Task: estimate the GW (G0W0@PBE) result for calcium cyanamide (R-3m) (+1% biaxial strain in the (0001) plane).
Answer: theoretical VBM–CBM gap 5.39 eV

Task: estimate the DFT-PBE result for bismuth indate (Pnma) (+3% biaxial strain in the (001) plane).
Answer: theoretical VBM–CBM gap 2.22 eV

Task: estimate the DFT (LDA) result for zinc-blende gallium nitride.
Answer: theoretical VBM–CBM gap 1.77 eV
In experiments on GaN (F-43m), the band gap is 3.3 eV (zincblende, 0 K, direct).

Task: estimate the rev-vdW-DF2 result for ReMoS2Te2 (P-6m2) (at 4.5 GPa).
Answer: theoretical VBM–CBM gap 0.00 eV

Q: What does HSE06@PBE give for rosiaite-type lead metaantimonate (+1.6% biaxial strain in the (10-10) plane)?
A: The theoretical VBM–CBM gap is 3.31 eV.
As measured, unstrained PbSb2O6 (P-31m) has a band gap of 3.54 eV (powder, UV-vis diffuse reflectance).

Task: estimate the revPBE+D3(BJ) result for ordered Ga0.5Al0.5N (P3m1) (+2% uniaxial strain along [0001]).
Answer: theoretical VBM–CBM gap 2.81 eV

Task: estimate the DFT-HSE06 result for cesium hexafluorotitanate (P-3m1) (on the lattice of Cs2HfF6).
Answer: theoretical VBM–CBM gap 7.17 eV

Task: estimate the DFT-PBE result for chalcopyrite copper aluminum disulfide (I-42d).
Answer: theoretical VBM–CBM gap 1.62 eV
As measured, CuAlS2 (I-42d) has a band gap of 3.5 eV (chalcopyrite).